{"formula": "cubic NaSrP", "sg": "F-43m", "xc": "MS2", "volume [A^3/atom]": 28.8}
{"formula": "orthorhombic BeHg3S2Se2", "sg": "Fmm2", "case": "+1% biaxial strain parallel to (001)", "xc": "vdW-DF-cx", "volume [A^3/atom]": 24.1}
{"formula": "tetragonal Hf2NbCN2", "sg": "I4/mmm", "xc": "PBEsol", "volume [A^3/atom]": 11.3}
{"formula": "cubic Mg4SiGeO8", "sg": "F-43m", "xc": "r²SCAN+D3(BJ)-ATM", "volume [A^3/atom]": 9.6}
{"formula": "orthorhombic WO2Cl2 (tungsten dioxydichloride)", "sg": "Cmcm", "xc": "rVV10", "volume [A^3/atom]": 20.9}
{"formula": "tetragonal WNbCu3Al3", "sg": "P4mm", "xc": "AM05", "volume [A^3/atom]": 14.1}
{"formula": "cubic Ni2GeO4 (nickel germanate)", "sg": "Fd-3m", "case": "+1% biaxial strain parallel to (001)", "xc": "PET-OMat-S (machine-learned potential)", "volume [A^3/atom]": 10.4}
{"formula": "tetragonal Zr8Co2NiPt", "sg": "P422", "xc": "PET-OMat-S (machine-learned potential)", "volume [A^3/atom]": 19.0}
{"formula": "InGaAl2N4", "sg": "R-3m", "case": "at 10 GPa", "xc": "r²SCAN", "volume [A^3/atom]": 9.3}
{"formula": "orthorhombic SrMgAgSn2", "sg": "F222", "xc": "HSE06", "volume [A^3/atom]": 26.7}
{"formula": "tetragonal ZrOSe", "sg": "P4/nmm", "xc": "LDA", "volume [A^3/atom]": 14.2}
{"formula": "rhombohedral RbAgBr2", "sg": "R-3m", "xc": "r²SCAN+SOC", "volume [A^3/atom]": 31.3}
{"formula": "NaSbSe2", "sg": "R-3m", "xc": "r²SCAN", "volume [A^3/atom]": 25.8}
{"formula": "tetragonal Zr3HfZn4", "sg": "P4/mmm", "xc": "WC", "volume [A^3/atom]": 17.7}
{"formula": "Na2AgScCl6", "sg": "R-3", "xc": "LDA", "volume [A^3/atom]": 22.7}
{"formula": "orthorhombic MgAlInS4", "sg": "P222", "xc": "vdW-DF", "volume [A^3/atom]": 25.1}
{"formula": "tetragonal AlBN2", "sg": "P-4m2", "case": "external pressure of 7.5 GPa", "xc": "r²SCAN-L", "volume [A^3/atom]": 7.9}
{"formula": "orthorhombic SbNS2Cl6", "sg": "Immm", "case": "external pressure of 1 GPa", "xc": "PBEsol+D3", "volume [A^3/atom]": 23.3, "experiment": "SbNS2Cl6 (Immm) at ambient pressure: volume = 26.22 Å³/atom (diffraction)"}
{"formula": "tetragonal RbCsMgBrCl3", "sg": "I4mm", "case": "+3% biaxial strain parallel to (001)", "xc": "r²SCAN", "volume [A^3/atom]": 32.8}
{"formula": "tetragonal VMnGa", "sg": "I4mm", "case": "uniaxial [001] strain of +1.5%", "xc": "r²SCAN", "volume [A^3/atom]": 12.6}
{"formula": "monoclinic Cs4Pt2S2TeSe", "sg": "Cm", "case": "external pressure of 2 GPa", "xc": "r²SCAN", "volume [A^3/atom]": 30.6}
{"formula": "zinc-blende SiGe", "sg": "F-43m", "case": "at 1.5 GPa", "xc": "WC", "volume [A^3/atom]": 21.4}
{"formula": "trigonal Si4CGe3", "sg": "P3m1", "xc": "r²SCAN+rVV10", "volume [A^3/atom]": 18.4}
{"formula": "wurtzite ZnS", "sg": "P63mc", "case": "-2.4% uniaxial strain along [11-20]", "xc": "Stillinger-Weber (force field)", "volume [A^3/atom]": 19.6, "experiment": "unstrained ZnS (P63mc): volume = 19.81 Å³/atom (diffraction)"}